Q: What does DFT-r2SCAN give for tetragonal Mn1 Mo2 Ru4 Sn1 in P4/mmm?
A: The largest site-resolved magnetic moment is 3.93 μ_B, the magnetization is 0.50 T, the Fermi-level spin polarization magnitude is 13 % and the FM stabilisation energy against the most favourable competing order is 29.3 meV per magnetic atom.

Task: estimate the DFT-r2SCAN result for SrLaTiO4 in Cmcm.
Answer: E_form -3.37 eV per atom

Task: estimate the DFT-HSE06 result for orthorhombic Li2GeO3 (lithium metagermanate) in Cmc21.
Answer: calculated minimum direct band gap 5.73 eV
Measurements on Li2GeO3 (Cmc21) find an optical gap of 6.0 eV.

Task: estimate the DFT-r2SCAN result for orthorhombic Ba2 O3 Ti1 in Immm.
Answer: volume 17.8 Å^3/atom

Task: estimate the r2SCAN+U+rVV10 result for WHICl in P21/m.
Answer: magnetic moment per atom 0.00 Bohr magnetons per atom

Q: What does DFT-HSE06 give for AgB5S8 in Imm2?
A: The calculated VBM–CBM gap is 2.17 eV.

Task: estimate the DFT-r2SCAN result for hexagonal Ni1 Sc5 Tl3 in P63/mcm.
Answer: magnetic moment per atom 0.00 Bohr magnetons per atom

Task: estimate the r2SCAN+U result for CdNi2F7 in P21/c.
Answer: largest site-resolved magnetic moment 1.68 μ_B and magnetization 0.28 T

Q: What does HSEsol give for tetragonal Ga1 In1 Mg1 Te4 in I-4?
A: The magnetic moment per atom is 0.00 Bohr magnetons per atom.

Task: estimate the DFT-HSE06 result for orthorhombic Cr1 Li1 O4 P1 in Pnma.
Answer: magnetic moment per atom 0.00 Bohr magnetons per atom

Task: estimate the r2SCAN+U result for rhombohedral Bi2NiMnO6 (bismuth nickel manganese oxide) in R-3.
Answer: magnetic moment per atom 0.50 Bohr magnetons per atom
Experimentally, Bi2NiMnO6 (monoclinic double perovskite, C2) has a saturation moment per atom of 0.41 μB (ceramic, 5 K, magnetic hysteresis loop).

Task: estimate the DFT-r2SCAN result for monoclinic Ir1 Na1 O4 Rb1 in Cm.
Answer: magnetic moment per atom 0.00 Bohr magnetons per atom

Task: estimate the PBEsol+DMFT at 600 K with a fixed double counting result for L21 Au2TiIn (double counting: fixed, kelvin: 600).
Answer: magnetic-ion contribution to the states at the poorer edge of the DMFT gap (0 if there is no gap or a wide band sets it) 0.0 %

Task: estimate the HSEsol result for cubic F6 Rb1 Tl1 Zn2 in Fm-3m.
Answer: E_form -2.46 eV per atom

Q: What does DFT-PBE give for perovskite potassium tantalate?
A: The G is 122.7 GPa and the E-modulus is 302 GPa.
Measurements on KTaO3 (Pm-3m) find a shear modulus of 124 GPa and a Young's modulus of 316 GPa.

Task: estimate the DFT-PBE result for orthorhombic K3 Ni2 O4 in Cmcm.
Answer: D_calc 3.31 g/cm3, energy above the convex hull of competing phases -10 meV/atom, cohesive energy of the solid 3.96 eV per atom and D(EF) 0.51 per eV per atom